Calculated properties

crystal & space group & system & theory & result & expt. \\
\hline
C6H12CaO12Zn & C2/c & - & r2SCAN+rVV10 & atomic volume 8.9 Å^3/atom & volume = 9.42 Å³/atom (292 K, diffraction) \\
Mg$_2$SbO$_2$(AsO$_4$) & Cmcm, No. 63 & Sb-121 Mossbauer data & r2SCAN & Sb isomer shift δ (vs. InSb) -4.44 mm/s; signed quadrupole coupling constant (QCC) of Sb 12.61 mm/s; EFG V$_{zz}$ (Sb) -28.8 ×10²¹ V/m²; asymmetry parameter of the electric field gradient at Sb 0.20 & - \\